When ZnO (space group R3m, no. 160) is calculated with PET-MAD-S 1.6 (machine-learned potential), the atomic volume is 12 Å3/atom. In experiments on ZnO (P63mc), the volume is 11.90 Å³/atom (298 K, diffraction). When a neutral S vacancy in a sheet of Ga2TeS (32-atom cell) is calculated with DFT (LDA), the electron affinity (EA) is 4.7 eV. We ran DFT (r2SCAN) on a Ta atom occupying a Cr lattice site (Ta_Cr) in K2MgH4Cr2O10 (space group P-1, no. 2) (1 out of 6) and found that its substitution energy E_sub is -0.6 eV. When TaNb3S8 (space group R-3m) is calculated with DFT (LDA) (remark: doubtful: it includes the strain energy of another functional's geometry), the ΔHf is -1.3 eV atom⁻¹. We ran PET-OMat-S (machine-learned potential) on V5Mn6Ge (space group Cmmm, no. 65) and found that its frequency of the lowest Γ-point optical mode (negative values denote imaginary frequencies) is 162.6 1/cm. We ran EAM (force field) on Fe4NiAl3 (space group Cmmm, no. 65) and found that its θD from elastic constants is 422.0 K. We ran hybrid DFT (HSE06) on Li2ZnSiS4 (space group C2, no. 5) and found that its onset energy of strong light absorption (abs. coeff. 10/μm) is 5.197 eV, its reflectance (589 nm) is 14.79 %, its index of refraction at 589 nm is 2.250, its k (589 nm) is 0.000, its index of refraction at 193 nm is 3.058 and its k (193 nm) is 1.393. We ran DFT (PBEsol) on TiPd2In (10-10) (space group P63/mmc, no. 194) (d_slab = 11.4 Å) and found that its WF is 4.6 eV. We ran mBEEF on a neutral N antisite on the As site (N_As) (next to 3 Ga and 1 In) in InGa5N4As2 (space group Cm, no. 8) (calculated in a cell of 36 atoms) and found that its electronic density of states near the Fermi level (within about 0.4 eV) is 0.035 states/eV per atom. We ran DFT (PBEsol) on VMo (space group P4/nmm) and found that its elastic stiffness constant C13 is 151.9 GPa, its elastic stiffness constant C33 is 412.6 GPa, its elastic stiffness constant C44 is 62.91 GPa, its Voigt-Reuss-Hill Poisson ratio ν_VRH is 0.336, its polycrystalline longitudinal elastic wave velocity vl is 6.413 km/s and its shear sound speed (polycrystalline) is 3.188 km/s. We ran DFT (PBEsol) on ordered Sr0.5Ca0.5Ag (space group P4/mmm, no. 123) and found that its ΔHf is -0.3 eV atom⁻¹. We ran PET-OMAD-S (machine-learned potential) on Cs2WBr6 (111) (space group Fm-3m, no. 225) (d_slab = 12.2 Å) and found that its surface energy per unit area is 0.1 J/m². When Ni2PtF8 (001) (space group C2/m, no. 12) (d_slab = 4.2 Å) is calculated with MACE-MPA-0 (machine-learned potential) (remark: not the ground state), the surface energy per unit area is 0.3 J/m². We ran mBEEF on a neutral C vacancy (site 3 of 4) in W3MoC2 (space group P2/m) (36-atom cell) and found that its electronic density of states near the Fermi level (within about 0.4 eV) is 0.489 states/eV per atom. When Mg5La6Ag (010) (space group Cmmm, no. 65) (d_slab = 16.5 Å) is calculated with DFT (r2SCAN), the WF is 3.1 eV. When a 2D slab of TiSn4S8Se2 (space group C2/m, no. 12) (2-layer slab) is calculated with HSE06+D3(BJ), the electron affinity (EA) is 5.6 eV. When ZrTe5 (space group Cmcm, no. 63) is calculated with r²SCAN+rVV10, the a is 4.022 Å, the cell length b is 14.78 Å and the lattice parameter c is 13.67 Å. Experimentally, it has a = 3.96, b = 14.5, c = 13.78 Å (powder X-ray diffraction, on the paper's own axes). We ran TM on a neutral interstitial H atom (H_i) in UCu2P2O10 (space group C2/m, no. 12) (calculated in a cell of 30 atoms) (remark: doubtful) and found that its M_tot per cell is 0.177 μB and its max. atomic spin moment ms is 0.591 μB. We ran PET-OMAD-S (machine-learned potential) on Ag4AlInGa2S8 (space group C2/m, no. 12) and found that its ΔHf is -0.5 eV atom⁻¹. When FeCo5Ni2 (100) (space group I4/mmm, no. 139) (d_slab = 3.5 Å) is calculated with DFT (r2SCAN), the WF is 4.5 eV. When InGa2As2Sb (100) (space group I-4m2, no. 119) (d_slab = 8.4 Å) is calculated with hybrid DFT (HSE06), the computed direct gap Eg,dir is 1.247 eV. When V8Ru (110) (space group I4/mmm, no. 139) (d_slab = 6.3 Å) is calculated with DFT (r2SCAN), the average distance from each atom to its closest neighbor is 2.536 Å, the extent of the slab's atomic coordinates along the surface normal is 4.176 Å and the minimum interatomic distance is 2.523 Å. When GaFeN2 (space group P-4m2, no. 115) is calculated with AM05, the electronic density of states near the Fermi level (within about 0.4 eV) is 0.656 states/eV per atom. When Zr4PtGa3 (space group Pmm2, no. 25) is calculated with DFT (LDA), the electronic density of states near the Fermi level (within about 0.4 eV) is 0.725 states/eV per atom.